Computed values

Compound; Symmetry; Case; Functional; Remark; Result; experiment
monoclinic C2H6O6; P21/c; -; rVV10; doubtful; me* 3.86 m0; -
tetragonal Mn2Hf2CSi2; I4/mmm; spins alternating (001) planes; HISS; -; "electronic density of states near the Fermi level (within about 0.4 eV) 0.293 states/eV per atom; maximum local spin moment 1.756 Bohr magnetons"; -
triclinic C12H18Cd2Cl4N6Te2; P-1; -; r2SCAN+D3(BJ); doubtful; orientationally averaged effective hole mass (harmonic average) 1.601 m0; -
rhombohedral Rb2O; R-3m; -; HISS+SOC; doubtful: it relaxed to a cell whose proportions differ from the given one's by over 8%; cell volume per atom 30 Å³ per atom; Rb2O (Fm-3m): volume 25.52 Å³/atom (diffraction)